DFT results

| Formula | Symmetry | System | observed | Method | Remark | Result |
|---|---|---|---|---|---|---|
| B27 YCu | - | - | a = 7.094 Å (neutron diffraction, on the paper's own axes) | r2SCAN | - | a-axis lattice constant 7.189 Å; b-axis length 4.485 Å; lattice constant c 5.330 Å |
| rhombohedral Ti2Co3Pt3 | R-3m | - | - | MACE-MPA-0 (machine-learned potential) | - | B_0 241 GPa |
| trigonal BaGa2Ge2 | P-3m1 | - | - | r2SCAN | - | a-axis lattice constant 4.299 Å; lattice constant c 7.756 Å; ρ 5.644 g/cm3; mean nearest-neighbor separation 2.717 Å; shortest interatomic contact 2.564 Å |
| ZrTaC2 | R-3m | V substituting for Zr, 1 in 8 | - | r2SCAN | - | ΔE_sub 1.83 eV |
| (001) tetragonal Ag6Al surface | I4/mmm | thickness t = 13.5 Å | - | PBEsol | - | work function Φ 4.29 eV |
| trigonal Y5As3 | P-31m | Pb_{As}, 1 out of 18 | - | PBEsol | - | DOS within ~0.4 eV of E_F 0.721 states/eV per atom |
| beta1-Cu3Al | Fm-3m | Pd substituting for Al, 1 in 8 | - | PBEsol | - | DOS within ~0.4 eV of E_F 0.272 states/eV per atom |
| (010) monoclinic Na2CrF4 surface | P21/c | thickness t = 14.0 Å | - | SCAN+rVV10 | doubtful: it includes the strain energy of another functional's geometry | surface energy σ 0.53 J m⁻² |
| hexagonal Ti4AlSiN2 | P-6m2 | neutral N_{Si}, 32-atom simulation cell, with respect to the elemental phases | - | SevenNet-l3i5 (machine-learned potential) | - | E_f 1.21 eV |
| Mg7In | P-6m2 | Sn substituting for Mg (site 2 of 3), 2.38% Sn | - | HSE06 | - | DOS within ~0.4 eV of E_F 0.368 states/eV per atom |
| Pb4STe2Se | C2/m | - | - | PET-OMAD-S (machine-learned potential) | - | enthalpy of mixing ΔH_mix from the R-3m end members Pb4SSe3 and Pb4STe3 1.013 meV atom⁻¹ |
| tetragonal ordered Ta0.6Nb0.4 | I4/mmm | - | - | r2SCAN | - | a-axis lattice constant 3.310 Å; lattice constant c 16.46 Å |
| 2H-tin disulfide | P-3m1 | substitutional vanadium impurity at the Sn site, 1 out of 9 | - | r2SCAN+D3(BJ) | - | ΔE_sub -0.55 eV |
| orthorhombic TaVO5 | Pnma | C_{O} (site 3 of 4), 1 out of 20 | - | HSE06 | doubtful: differences from other cells or methods may come from unequal k-meshes, smearings or other settings | largest atomic spin magnetic moment 0.896 Bohr magnetons |
| tetragonal Sc5As4Se | I4/m | neutral Sc_{i}, 30-atom simulation cell, with respect to the elemental phases | - | HSE06 | doubtful: it includes the strain energy of another functional's geometry | E_f 4.96 eV |
| (101) TlSe-type thallium indium ditelluride surface | - | thickness t = 8.1 Å | - | PBEsol | - | mean nearest-neighbor separation 2.879 Å; film thickness t from the outermost nuclear positions 6.350 Å; shortest interatomic contact 2.642 Å |
| Mo3Al2C | P4132 | - | - | r2SCAN-L | - | DOS within ~0.4 eV of E_F 0.674 states/eV per atom |
| BaSrIrGa | R3m | (11-20) surface, 8.7 Å film | - | PBEsol | - | work function Φ 2.89 eV |
| monoclinic Cu2SnTe3 | Cm | - | - | N12 | - | DOS within ~0.4 eV of E_F 0.217 states/eV per atom |
| rhombohedral Cs3GaF6 | R-3 | Cl_{F}, 1 out of 24 | - | HSE06 | - | calculated widest band gap in the vicinity of the Fermi level 6.919 eV; calculated HOMO-LUMO energy gap ΔE_HL 6.919 eV |
| orthorhombic PbSe3 | Pnma | neutral V_{Se} (2-fold site), 32-atom supercell, Pb-rich conditions | - | r2SCAN | - | E_f 0.28 eV |
| monoclinic Pd6CuAs | C2/m | Au_{Cu}, 1 out of 4 | - | HSE06 | - | DOS within ~0.4 eV of E_F 0.422 states/eV per atom |
| Ta2CoAl3 | R-3m | W substituting for Ta, 1 in 8 | - | vdW-DF3-opt2 | - | DOS within ~0.4 eV of E_F 0.719 states/eV per atom |
| monoclinic Cu2CdSnS3Se | Cm | Al_{Sn}, 1 out of 4 | - | PBEsol | doubtful | calculated widest band gap in the vicinity of the Fermi level 0.351 eV |
| SnGe4SiN8 | F-43m | neutral Ge-on-N antisite (next to 3 Ge and 1 Si), 28-atom cell | - | HSE06 | - | calculated HOMO-LUMO energy gap ΔE_HL 0.000 eV |
| cubic barium disilicide | - | Cd_{Si}, with 3.12% cadmium | - | LDA | - | calculated HOMO-LUMO energy gap ΔE_HL 0.093 eV |
| trigonal NaRhS2 | P-3m1 | - | - | PBEsol | - | elastic Debye temperature θ_D 367.4 K |
| triclinic In3Al4As4Sb3 | P1 | - | - | HSE06 | - | calculated widest band gap in the vicinity of the Fermi level 0.293 eV; calculated HOMO-LUMO energy gap ΔE_HL 0.293 eV |
| orthorhombic SrMgAg | Pnma | - | - | PET-MAD-S 1.6 (machine-learned potential) | - | B_0 35 GPa |
| α-Ga4GeO8 | - | Se_{O} (next to 1 Ga and 2 Ge), 1 out of 24 | - | LDA | - | calculated widest band gap in the vicinity of the Fermi level 1.861 eV; calculated HOMO-LUMO energy gap ΔE_HL 1.861 eV |
| (11-20) rhombohedral LaRhCuZn surface | R3m | thickness t = 8.5 Å | - | r2SCAN | - | surface energy σ 1.20 J m⁻² |
| orthorhombic LaNdNi4Ge2Sb2 | Imma | - | - | vdW-DF2 | - | DOS within ~0.4 eV of E_F 0.744 states/eV per atom; spin polarization near E_F 26.06 %; largest atomic spin magnetic moment 3.085 Bohr magnetons |